Calculated properties

Task: estimate the DFT-LDA result for MgZnTe2 in P-4m2 (remark: without LO-TO splitting).
Answer: top zone-centre optical mode 283 cm^-1

Task: estimate the GGA-PBEsol result for K2O6IBr in Cm, no. 8 (remark: without LO-TO splitting).
Answer: top zone-centre optical mode 783 cm^-1

Task: estimate the DFT-LDA result for B1 BaO (remark: doubtful; without LO-TO splitting).
Answer: top zone-centre optical mode 110 cm^-1
As measured, it has a highest zone-centre phonon of 146 cm⁻¹ (infrared TO mode).

Task: estimate the GGA-PBE result for a 2D form of Sn2SSe (+1.2% uniaxial strain along the shortest lattice vector) (remark: without LO-TO splitting).
Answer: top zone-centre optical mode 267 cm^-1

Task: estimate the GGA-PBEsol result for W2GeSi3 in Cmmm (-1% uniaxial strain along [100]) (remark: without LO-TO splitting).
Answer: top zone-centre optical mode 440 cm^-1

Task: estimate the GGA-PBEsol result for GeSi3 in Pmn21, no. 31 ((001)-plane biaxial strain: -1.5%) (remark: without LO-TO splitting).
Answer: top zone-centre optical mode 505 cm^-1
Experiment gives Si0.75Ge0.25 (diamond-type random alloy, Fd-3m) a highest zone-centre phonon of 502 cm⁻¹ (film, 300 K, Raman scattering).

Q: What does PET-MAD-S 1.6 (machine-learned potential) give for Ta2NbWAl12 in Pmmm, no. 47 (remark: without LO-TO splitting)?
A: The top zone-centre optical mode is 374 cm^-1.

Task: estimate the GGA-PBEsol result for NaBaCeAsO6 in F-43m, no. 216 ((001)-plane biaxial strain: -3%) (remark: without LO-TO splitting).
Answer: top zone-centre optical mode 828 cm^-1

Task: estimate the GGA-PBE result for marcasite-type OsP2 in Pnnm (+1.6% uniaxial strain along [010], other dimensions held) (remark: without LO-TO splitting).
Answer: top zone-centre optical mode 508 cm^-1

Q: What does Stillinger-Weber (force field) give for Zn3S2Se in P3m1 (remark: without LO-TO splitting)?
A: The top zone-centre optical mode is 461 cm^-1.

Q: What does PET-MAD-S 1.6 (machine-learned potential) give for LiInSe2 in P3m1, no. 156 (remark: without LO-TO splitting)?
A: The top zone-centre optical mode is 388 cm^-1.

Task: estimate the GGA-PBEsol result for rock-salt SiC in Fm-3m (+3% biaxial strain in the (001) plane, other dimensions held) (remark: without LO-TO splitting).
Answer: top zone-centre optical mode 449 cm^-1
In experiments on unstrained SiC (3-layer polytype, F-43m), the highest zone-centre phonon is 795 cm⁻¹ (Raman).

Task: estimate the MACE-MPA-0 (machine-learned potential) result for ScCu2InO4 in C2/m (remark: without LO-TO splitting).
Answer: top zone-centre optical mode 635 cm^-1

Q: What does SevenNet-l3i5 (machine-learned potential) give for Ni2PBr in R3m (remark: doubtful: it relaxed to a cell whose proportions differ from the given one's by over 8%; without LO-TO splitting)?
A: The top zone-centre optical mode is 494 cm^-1.

Task: estimate the vdW-DF-C09 result for ZnSnGe2O7 in C2, no. 5 (remark: without LO-TO splitting).
Answer: top zone-centre optical mode 897 cm^-1

Task: estimate the PBE+D3(BJ) result for In4AsSb3 in P-4m2, no. 115 (P = 3 GPa) (remark: without LO-TO splitting).
Answer: top zone-centre optical mode 214 cm^-1

Task: estimate the PBE+D3(BJ) result for InS in R3m, no. 160 (remark: without LO-TO splitting).
Answer: top zone-centre optical mode 289 cm^-1
Experimentally, InS (Pnnm) has a highest zone-centre phonon of 317.6 cm⁻¹ (single crystal, 300 K, Raman scattering).

Task: estimate the MACE-MPA-0 (machine-learned potential) result for Ni4Ag3In3 in P2/m, no. 10 (remark: without LO-TO splitting).
Answer: top zone-centre optical mode 208 cm^-1

Q: What does MACE-MPA-0 (machine-learned potential) give for MgTeO in R3, no. 146 (remark: without LO-TO splitting)?
A: The top zone-centre optical mode is 420 cm^-1.

Q: What does PET-OMat-S (machine-learned potential) give for Ge5Se2Te3 in R-3m, no. 166 (remark: without LO-TO splitting)?
A: The top zone-centre optical mode is 185 cm^-1.

Q: What does PET-MAD-S 1.6 (machine-learned potential) give for cubic LaAlO3 ((111)-plane biaxial strain: +4.5%) (remark: without LO-TO splitting)?
A: The top zone-centre optical mode is 582 cm^-1.

Task: estimate the vdW-DF2 result for GaSbN2 in P3m1, no. 156 (P = 0.5 GPa) (remark: without LO-TO splitting).
Answer: top zone-centre optical mode 549 cm^-1

Task: estimate the GGA-PBE result for Rb4SeS4 in P-43m, no. 215 (remark: without LO-TO splitting).
Answer: top zone-centre optical mode 267 cm^-1

Task: estimate the GGA-PBEsol result for Ba2ZrTiO6 in Fm-3m, no. 225 ((001)-plane biaxial strain: +2%) (remark: without LO-TO splitting).
Answer: top zone-centre optical mode 755 cm^-1

Task: estimate the PET-OMat-S (machine-learned potential) result for TiNbGe2 in Pmm2, no. 25 (remark: doubtful: it relaxed to a cell whose proportions differ from the given one's by over 8%; without LO-TO splitting).
Answer: top zone-centre optical mode 318 cm^-1

Task: estimate the PET-OMAD-S (machine-learned potential) result for HfW3Si8 in Cmmm (remark: without LO-TO splitting).
Answer: top zone-centre optical mode 395 cm^-1

Task: estimate the PET-MAD-S 1.6 (machine-learned potential) result for SnGe3Si in R3m, no. 160 (remark: without LO-TO splitting).
Answer: top zone-centre optical mode 388 cm^-1

Task: estimate the GGA-PBEsol result for Sr2TiNbO6 in P4/mmm, no. 123 ((001)-plane biaxial strain: -3%) (remark: without LO-TO splitting).
Answer: top zone-centre optical mode 871 cm^-1

Task: estimate the PET-OMat-S (machine-learned potential) result for GaAlPN in Pmm2, no. 25 (remark: without LO-TO splitting).
Answer: top zone-centre optical mode 544 cm^-1

Q: What does DFT-LDA give for SiGe in P3m1, no. 156 ((0001)-plane biaxial strain: +3.6%) (remark: without LO-TO splitting)?
A: The top zone-centre optical mode is 446 cm^-1.
Measurements on Si0.5Ge0.5 (diamond-type random alloy, Fd-3m) find a highest zone-centre phonon of 490 cm⁻¹ (film, 300 K, Raman scattering).

Task: estimate the r²SCAN result for WO2 in P42/mnm (on the lattice of PbO2) (remark: without LO-TO splitting).
Answer: top zone-centre optical mode 386 cm^-1

Task: estimate the EAM (force field) result for MoSi2-type Au2Al in I4/mmm, no. 139 (ε_[001] = -2%, uniaxial) (remark: without LO-TO splitting).
Answer: top zone-centre optical mode 233 cm^-1